CO2 (P42/mnm), at 2 GPa by HSE06+D3 -> volume 12.9 Å³ per atom [experiment: CO2 (Pa-3) at ambient pressure: volume 14.82 Å³/atom (150 K, diffraction)]
Sn2AsTe (R-3m) by SevenNet-0 (machine-learned potential) -> volume 28.3 Å³ per atom
Sn3Nb2TaSe6 (P-62m) by MACE-MPA-0 (machine-learned potential) -> volume 24.2 Å³ per atom
SbTeCl (P6_3mc) by PET-OMAD-S+D3(BJ) (machine-learned potential) -> volume 28.7 Å³ per atom
Pb2ScNaO6 (R3), (10-10) plane strained biaxially by +1% by MACE-MPA-0 (machine-learned potential) -> volume 14.1 Å³ per atom
D019 Ti3In (P63/mmc) by AM05 -> volume 17.5 Å³ per atom
TaZrSi (Imma) by DFT-r2SCAN -> volume 17.8 Å³ per atom
CaSnTe2 (R-3m) by DFT-HSE06 -> volume 32.8 Å³ per atom
Cu4Ca4SbAs3 (I4mm) by DFT-HSE06 -> volume 20.6 Å³ per atom
Pb2CuS3 (Immm) by HSE12 -> volume 23.0 Å³ per atom
AlAuZr (P-6m2) by MACE-MPA-0 (machine-learned potential) -> volume 18.6 Å³ per atom
NiPtFe (I4mm) by DFT-r2SCAN -> volume 12.8 Å³ per atom
AlMo4TiC2 (P-6m2) by DFT-PBEsol -> volume 13.3 Å³ per atom
SnCs2Cl4Br2 (I4/mmm) by DFT-HSE06 -> volume 35.3 Å³ per atom
AlB2 (P6/mmm), uniaxial [0001] strain of -1% by DFT-HSE06 -> volume 8.4 Å³ per atom
MgAu3B (Amm2) by MACE-MPA-0 (machine-learned potential) -> volume 17.0 Å³ per atom
Ga2InNSbAs (Cm) by DFT-r2SCAN -> volume 21.6 Å³ per atom
Ga2AlPAs2 (I-4m2), uniaxial [100] strain of +1% by DFT-r2SCAN -> volume 22.1 Å³ per atom
Pb3Cu2Se2Te3 (R3m) by SevenNet-l3i5 (machine-learned potential) -> volume 26.9 Å³ per atom
ZrSc3Sb2 (P-4m2) by MS0 -> volume 23.3 Å³ per atom
ZnCd2SeSTe (Imm2) by DFT-PBEsol -> volume 26.7 Å³ per atom
PbSe2 (Pa-3) by GFN1-xTB (tight binding) -> volume 27.4 Å³ per atom
Pd2CaPSb (I4mm) by DFT-r2SCAN -> volume 19.6 Å³ per atom
WCaO4 (I4_1/amd) by DFT-PBEsol -> volume 15.0 Å³ per atom [experiment: WCaO4 (I41/a): volume 13.03 Å³/atom (diffraction)]
MgLiKTe2 (I-4m2) by DFT-HSE06 -> volume 31.1 Å³ per atom
B2 MnPd (Pm-3m), -2.4% biaxial strain in the (001) plane by DFT-HSE06 (remark: not the ground state) -> volume 15.6 Å³ per atom [experiment: unstrained MnPd (Pm-3m): volume 15.63 Å³/atom (diffraction)]
Pb2GeSn (Pmm2), under 3 GPa by HSEsol -> volume 31.8 Å³ per atom
KAuCl2 (R-3m) by DFT-PBEsol -> volume 37.7 Å³ per atom
AuIr5 (P4/mmm) by SG4 -> volume 14.5 Å³ per atom
FeGeN2 (P6_3/mmc) by DFT (LDA) -> volume 9.9 Å³ per atom
YBaTe2 (R-3m) by MACE-MPA-0 (machine-learned potential) -> volume 35.4 Å³ per atom
Cu2CdSnS2Se2 (C2), -0.75% biaxial strain in the (001) plane by DFT-HSE06 -> volume 23.0 Å³ per atom